Computed values

At the MACE-MPA-0 (machine-learned potential) level, Fe5Co2Pd2Ni (Amm2, No. 38) (+1% uniaxial strain along [100]) shows a strain-induced change in total energy of 0.344 meV per atom and a uniaxial stress σ (positive in tension) of 0.855 GPa.

According to PBEsol, InGaP2 (P-4m2, No. 115) (on the lattice of InGaAs2) (remark: without LO-TO splitting) has a highest Γ-point phonon frequency of 291 1/cm. Experiment gives unstrained InGaP2 (alloy, F-43m) a highest zone-centre phonon of 372 cm⁻¹ (infrared transmission).

According to PBE, Li2PdIn (F-43m, No. 216) (at 5 GPa) has a mean density of states in a window of roughly ±0.2 eV centred on EF of 0.359 states/eV per atom and a ⟨vF⟩ of 9.180 10⁵ m/s.

At the PBEsol level, YPd3 (Pm-3m) (on the lattice of YAl3) shows a mean density of states in a window of roughly ±0.2 eV centred on EF of 0.535 states/eV per atom, a ⟨vF⟩ of 4.247 10⁵ m/s, an isotropic shear modulus μ (Hill approximation) of 41.05 GPa, an E_VRH of 104.6 GPa, an elastic stiffness coefficient c11 of 120.9 GPa and an elastic stiffness coefficient c12 of 55.44 GPa.

According to PBEsol, NaCd2 (Fd-3m) has a mean density of states in a window of roughly ±0.2 eV centred on EF of 0.336 states/eV per atom.

According to MEAM (force field), MnFe5 (P2/m) has an atomic volume of 11.8 Å^3/atom.

According to PBE, rhombohedral GaLaO3 (R-3c, No. 167) (-1.2% biaxial strain in the (0001) plane) has a strain perpendicular to the (0001) plane of 0.800 %.

According to PBE+D3(BJ), TaSe2 (P63/mmc, No. 194) has a mean density of states in a window of roughly ±0.2 eV centred on EF of 0.815 states/eV per atom.